First-principles data

With DFT-PBEsol, we obtain for β-NiS (-1% biaxial strain in the (0001) plane) a mean atomic volume of 13.0 A^3/atom. As measured, unstrained NiS (R3m) has a volume of 13.96 Å³/atom (diffraction).
With PET-OMAD-S (machine-learned potential), we obtain for Ga4AsPN2 (P-42m) a mean atomic volume of 15.9 A^3/atom.
With DFT (LDA), we obtain for ordered Sn0.25Si0.75 (P3m1) a mean atomic volume of 22.6 A^3/atom.
With CHGNet 0.3.0 (machine-learned potential), we obtain for La2CoNi (R3m) (at 2 GPa) (remark: doubtful: it relaxed to a cell whose proportions differ from the given one's by over 8%) a mean atomic volume of 24.1 A^3/atom.
Calculations on ordered Mg0.25Zn0.75O (P3m1) (+3% biaxial strain in the (0001) plane) with PET-MAD-S 1.6 (machine-learned potential) yield a mean atomic volume of 12.1 A^3/atom.
With DFT (r2SCAN), we obtain for PtZnSn8 (C222) a mean atomic volume of 24.7 A^3/atom.
With PBE+U, we obtain for Bi2Mn2Al2O9 (Pbam) a mean atomic volume of 13.6 A^3/atom.
Calculations on HfZrO4 (R-3m) with DFT-PBE yield a mean atomic volume of 11.0 A^3/atom.
With SevenNet-l3i5 (machine-learned potential), we obtain for PtSi (P2_13) a mean atomic volume of 14.8 A^3/atom. In experiments on PtSi (Pnma), the volume is 14.79 Å³/atom (diffraction).
With DFT-PBE, we obtain for Ge5HfN8 (Pm) a mean atomic volume of 13.7 A^3/atom.
With DFT-PBEsol, we obtain for GeSi3C3Sn (P3m1) a mean atomic volume of 13.9 A^3/atom.
With PET-MAD-S 1.6 (machine-learned potential), we obtain for Ni2AuSn (Cmcm) (+2.4% biaxial strain in the (001) plane) a mean atomic volume of 14.8 A^3/atom.